{"compound": "HfZrSe4", "space_group": "C2/m", "system": "sheet, 1 layer", "method": "PBE0@PBE", "ionization energy [eV]": 6.28}
{"compound": "chalcopyrite LiInSe2 (110) surface", "space_group": "No. 122", "system": "6.3 Å film", "method": "HSE06@PBE", "ionization energy [eV]": 6.37}
{"compound": "α-GeSe", "space_group": "Pnma", "system": "sheet, 2 layers", "method": "rev-vdW-DF2", "ionization energy [eV]": 4.70, "observed": "GeSe (orthorhombic (GeS-type, Pnma)): ionisation energy = 5.47 eV (photoemission)"}
{"compound": "GaAl2As2P (11-20) surface", "space_group": "No. 156", "system": "5.9 Å film", "method": "DFT-r2SCAN", "ionization energy [eV]": 5.62}
{"compound": "Ga2AlPAs2 (010) surface", "space_group": "No. 44", "system": "11.9 Å film", "method": "HSE06@PBE", "ionization energy [eV]": 5.53}
{"compound": "GaNbO4 (110) surface", "space_group": "No. 12", "system": "3.6 Å film", "method": "DFT-PBEsol", "ionization energy [eV]": 7.55}
{"compound": "ordered Ga0.6Al0.4Sb (100) surface", "space_group": "No. 44", "system": "8.7 Å film", "method": "DFT-r2SCAN", "ionization energy [eV]": 4.86}
{"compound": "As2Se3", "space_group": "No. 14", "system": "2D sheet, 3 layers", "method": "DFT-r2SCAN", "ionization energy [eV]": 5.26}
{"compound": "ordered Sn0.5Si0.5O2 (010) surface", "space_group": "No. 65", "system": "6.4 Å film", "method": "DFT-PBEsol", "ionization energy [eV]": 7.57}
{"compound": "Ga3Se2S", "space_group": "No. 8", "system": "2D sheet, 1 layer", "method": "HSE06@PBE", "remark": "doubtful", "ionization energy [eV]": 6.54}
{"compound": "PbCdSeTe", "space_group": "R3m", "system": "(11-20) surface, 4.3 Å film", "method": "DFT-PBEsol", "ionization energy [eV]": 5.07}
{"compound": "monoclinic HfO2", "space_group": "P21/c", "system": "(001) surface, 10.6 Å film", "method": "DFT-PBEsol", "ionization energy [eV]": 7.22}
{"compound": "MgTiO3", "system": "slab model of the (0001) surface, about 9 Å thick, with Ge for the outermost Ti", "method": "LAK", "ionization energy [eV]": 7.63}
{"compound": "SnSb2Te4", "space_group": "No. 166", "system": "2D sheet, 1 layer", "method": "optB88-vdW", "ionization energy [eV]": 5.23}
{"compound": "In5NP2As2 (11-20) surface", "space_group": "No. 160", "system": "6.2 Å film", "method": "DFT-PBE", "ionization energy [eV]": 4.98}
{"compound": "WSeTe", "space_group": "Imm2", "system": "sheet, 2 layers", "method": "optB86b-vdW", "ionization energy [eV]": 4.94}
{"compound": "ZnTe (10-10) surface", "space_group": "No. 181", "system": "6.2 Å film", "method": "DFT-PBEsol", "ionization energy [eV]": 4.74, "observed": "ZnTe (phase not stated): ionisation energy = 5.76 eV (photothreshold)"}
{"compound": "AgInTe2 (11-20) surface", "space_group": "No. 160", "system": "6.6 Å film", "method": "PW91", "ionization energy [eV]": 4.69}
{"compound": "BAlAsBi (11-20) surface", "space_group": "No. 160", "system": "7.9 Å film", "method": "HSE06@PBE", "ionization energy [eV]": 4.87}
{"compound": "ordered WS1.5Se0.5", "space_group": "No. 8", "system": "2D sheet, 3 layers", "method": "DFT (LDA)", "remark": "doubtful", "ionization energy [eV]": 5.75}
{"compound": "NaBaBi (10-10) surface", "space_group": "No. 189", "system": "22.3 Å film", "method": "DFT-PBEsol", "ionization energy [eV]": 2.72}
{"compound": "GeSb2Te4", "space_group": "No. 160", "system": "2D sheet, 1 layer", "method": "DFT-HSE06", "remark": "doubtful", "ionization energy [eV]": 4.81}
{"compound": "CuNbO3 (100) surface", "space_group": "No. 12", "system": "7.6 Å film", "method": "AM05", "ionization energy [eV]": 5.77}
{"compound": "cubic K3Sb", "space_group": "Fm-3m", "system": "(110) surface, 17.4 Å film", "method": "optB88-vdW", "ionization energy [eV]": 2.00, "observed": "K3Sb (phase not stated): ionisation energy = 2.6 eV (film, effective photoemission threshold of photocathode)"}
{"compound": "ordered SnPtS2Te1.5Se0.5", "system": "2D sheet", "method": "LAK", "remark": "doubtful", "ionization energy [eV]": 4.75}
{"compound": "SnS2", "space_group": "Fd-3m", "system": "(001) surface, 10.6 Å film", "method": "DFT-PBE", "ionization energy [eV]": 6.01, "observed": "SnS2 (2H polytype, hexagonal layered, P-3m1): ionisation energy = 6.44 eV (single crystal, (001) face, 300 K, XPS valence band and secondary electron cut-off)"}
{"compound": "YNbO4", "space_group": "Imm2", "system": "(010) surface, 6.6 Å film", "method": "DFT-PBE", "ionization energy [eV]": 6.70}
{"compound": "ordered In0.5Ga0.5P (11-20) surface", "space_group": "No. 156", "system": "8.0 Å film", "method": "revPBE+D3(BJ)", "ionization energy [eV]": 5.34}
{"compound": "2H-ZnS (10-10) surface", "system": "6.7 Å film", "method": "HSE06@PBE", "ionization energy [eV]": 6.85, "observed": "ZnS (phase not stated): ionisation energy = 7.5 eV (photothreshold)"}
{"compound": "Cd2SSe", "space_group": "R3m", "system": "(11-20) surface, 8.6 Å film", "method": "DFT-HSE06", "ionization energy [eV]": 6.46}
{"compound": "WSSe", "system": "neutral selenium on the sulfur site (Se_S) in a sheet, 36-atom cell", "method": "DFT-PBE", "remark": "doubtful", "ionization energy [eV]": 5.68}
{"compound": "HfPtS2Se2", "space_group": "Pm", "system": "sheet, 1 layer", "method": "HSE06@PBE", "remark": "doubtful", "ionization energy [eV]": 6.17}